First-principles data

## ordered GaSe0.5S0.5 (space group No. 187)
rev-vdW-DF2 results
atomic volume: 23.7 Å³ per atom

## KNa2SbCl6 (space group No. 83)
PET-MAD-S 1.6 (machine-learned potential) results
atomic volume: 30.8 Å³ per atom

## Cd4S2SeTe (space group No. 160), +1% (0001) biaxial strain
PBEsol results
atomic volume: 28.2 Å³ per atom

## Sc2O3 (space group No. 166)
PET-OMAD-S (machine-learned potential) results
atomic volume: 19.4 Å³ per atom
experimental value: Sc2O3 (Ia-3): volume = 11.80 Å³/atom (diffraction)